Simulation summary

c-boron phosphide, ε_biax = -2% in the (110) plane
functional: GLLB-SC
calculated E_gap: 1.40 eV
lab value: unstrained BP (F-43m): band gap 2.1 eV

ZnNiIrBa (space group R3m)
functional: LDA
calculated E_gap: 0.00 eV

Hf2N2S (space group P-3m1), external pressure of 8 GPa
functional: PBEsol
calculated E_gap: 0.82 eV

B5N2P2As (space group R3m)
functional: HSE06
calculated E_gap: 0.92 eV

AuNaSe (space group F-43m), at the lattice parameters of NaAgSe
functional: TASK
calculated E_gap: 0.00 eV

LaCaTeSe (space group R3m)
functional: PBEsol
calculated E_gap: 0.00 eV

PbAg2S2Te (space group Imm2)
functional: TASK
calculated E_gap: 0.00 eV

LaCaNaF6 (space group P3), ε_biax = -1% in the (0001) plane
functional: vdW-DF3-opt1
calculated E_gap: 7.20 eV